Simulation summary

rhombohedral CoAuIn2Al2 [R-3m]
functional: PBE
V/N: 20.0 Å^3/atom

orthorhombic ordered Zn0.5Cd0.5S0.25Se0.25Te0.5 [Pmm2]
functional: PBE
V/N: 28.6 Å^3/atom

rhombohedral ordered Mg0.5Zn0.5Te [R3m]
functional: PBE
elastic modulus C33: 62.63 GPa
elastic modulus C44: 11.29 GPa

MoPt2Si3 [Pmc21], +1% biaxial strain in the (001) plane
functional: PBEsol
V/N: 14.7 Å^3/atom
expt.: unstrained MoPt2Si3 (Pmc21): volume = 14.57 Å³/atom (293 K, diffraction)

rhombohedral ordered W0.8Mo0.2 [R-3m]
functional: PET-OMat-S (machine-learned potential)
ΔEf: -0.01 eV per atom

cubic ordered Ba0.5Sr0.5ZrO3 [Fm-3m]
functional: MACE-MPA-0 (machine-learned potential)
lowest ω_opt(Γ) (< 0 if imaginary): -139.8 cm⁻¹

1T-SnSe2, +1% uniaxial strain along [1-100]
functional: rev-vdW-DF2
energy difference ΔE with respect to the unstrained lattice: 0.662 meV atom⁻¹
axial stress under uniaxial loading (tensile positive): 0.786 GPa

3C-SiC [F-43m]
functional: PBE0@PBE
calculated direct gap Eg,dir: 6.381 eV
expt.: smallest direct gap = 6.0 eV (cubic, 300 K)

orthorhombic Au4CuIn2Sn [Pmm2]
functional: PBEsol
remark: doubtful: the k-mesh, or the interpolation on it, may be too coarse
density of states within about 0.2 eV of the Fermi energy: 0.340 states/eV per atom

monoclinic Co6HfZr2Si6 [C2/m], +0.75% uniaxial strain along [100]
functional: PBE
longest Si bond length in the first coordination shell: 2.366 angstrom
mean transverse strain ε_trans: -0.201 %

tetragonal ordered Cd0.5Zn0.5Te [P-4m2]
functional: PBE0
calculated band-gap energy: 2.46 eV

In3P2As [P3m1], -1% biaxial strain in the (0001) plane
functional: SevenNet-l3i5 (machine-learned potential)
energy difference ΔE with respect to the unstrained lattice: 2.004 meV atom⁻¹
average in-plane stress (σxx + σyy)/2 (tensile > 0): -1.194 GPa

tetragonal SnCdO2 [P4mm], at 3 GPa
functional: PBEsol
remark: doubtful: the average over energy may be far from the value at the Fermi level itself, and can even change the other way
density of states within about 0.4 eV of the Fermi energy: 0.309 states/eV per atom

PdPtSe2S2, sheet
functional: SCAN
ionization energy: 5.53 eV

Ga6SbBi5 [Pmm2], +2.4% uniaxial strain along [100]
functional: r2SCAN
density of states within about 0.4 eV of the Fermi energy: 0.078 states/eV per atom
energy difference ΔE with respect to the unstrained lattice: 3.291 meV atom⁻¹
axial stress under uniaxial loading (tensile positive): 1.467 GPa

triclinic In5GaAs2P4 [P1], -3% uniaxial strain along [010], other dimensions held
functional: MACE-MPA-0+D3(BJ) (machine-learned potential)
energy difference ΔE with respect to the unstrained lattice: 8.206 meV atom⁻¹
axial stress under uniaxial loading (tensile positive): -3.475 GPa